First-principles data

Hf1 Si1 W1 (space group P3m1, #156) was studied in GGA-PBEsol (remark: doubtful), where its electrical resistivity at 300 K equals 69.8 uOhm cm.
Within r²SCAN, In2 Li3 (space group R$\bar{3}$m, #166) is found to have an electrical resistivity at 300 K of 11.9 uOhm cm.
Within r²SCAN, hcp Cd is found to have an electrical resistivity at 300 K of 9.7 uOhm cm. As measured, it has a resistivity of 7.27 μΩ cm (hcp, 295 K).
rock-salt TaC was studied in r²SCAN, where its electrical resistivity at 300 K equals 19.9 uOhm cm. Experiment gives TaC (Fm-3m) a resistivity of 30 μΩ cm (NaCl type).
Within r²SCAN, Hf2 N3 Ta1 (space group P$\bar{6}$m2, #187) is found to have an electrical resistivity at 300 K of 54.9 uOhm cm.
rutile RuO$_2$ was studied in GGA-PBEsol, where its electrical resistivity at 300 K equals 39.6 uOhm cm. Measurements on it find a resistivity of 50 μΩ cm.
Ag1 Zr1 (space group P4/nmm, #129) (on the lattice of TiAg) was studied in r²SCAN, where its electrical resistivity at 300 K equals 13.7 uOhm cm.
Within GGA-PBEsol, Ge1 Hf2 (space group I4/mcm, #140) (-2.4% biaxial strain in the (001) plane) is found to have an electrical resistivity at 300 K of 20.8 uOhm cm. Experimentally, unstrained Ge1 Hf2 (I4/mcm) has a resistivity of 40 μΩ cm (polycrystal, 293 K, four-probe).
CsCl-type LiAg (+1% biaxial strain in the (110) plane) was studied in GGA-PBEsol, where its electrical resistivity at 300 K equals 7.6 uOhm cm.
Within r²SCAN, C1 N2 Nb2 V1 (space group P$\bar{6}$m2, #187) is found to have an electrical resistivity at 300 K of 18.9 uOhm cm.
Within GGA-PBEsol, Si1 Ta1 W1 (space group Ima2, #46) (on the lattice of HfTaSi) is found to have an electrical resistivity at 300 K of 82.7 uOhm cm.
shandite-type Ni$_3$Sn$_2$S$_2$ (space group R$\bar{3}$m, #166) (-2.4% uniaxial strain along [0001]) was studied in GGA-PBEsol, where its electrical resistivity at 300 K equals 39.9 uOhm cm. As measured, unstrained Ni3Sn2S2 (R-3m) has a resistivity of 40 μΩ cm (polycrystal, 98% dense, 300 K, Linseis LSR3-800).